[DFT (LDA)] ScCu2InO4 [C2/m]: volume = 12.8 Å³/atom
[DFT-PBE] L12 FeNi3 [Pm-3m]: volume = 11.2 Å³/atom; vs expt.: volume 11.14 Å³/atom (diffraction)
[PET-OMAD-S (machine-learned potential)] Cd2SeTe [C222], C222-type ordering: volume = 31.1 Å³/atom
[DFT-r2SCAN] NaAg4Sb2 [R-3m]: volume = 22.9 Å³/atom
[PBE+D3(BJ)] HfSSe [P3m1], (0001)-plane biaxial strain: +0.5%: volume = 23.0 Å³/atom
[DFT-PBE] Heusler MnCo2Si, pressurized to 5 GPa: volume = 11.0 Å³/atom; vs expt.: MnCo2Si (Fm-3m) at ambient pressure: volume 11.09 Å³/atom (diffraction)
[MACE-MPA-0 (machine-learned potential)] Ca2LaNbO6 [Pmm2]: volume = 17.6 Å³/atom
[MACE-MPA-0 (machine-learned potential)] Si2TeO3 [C2]: volume = 19.0 Å³/atom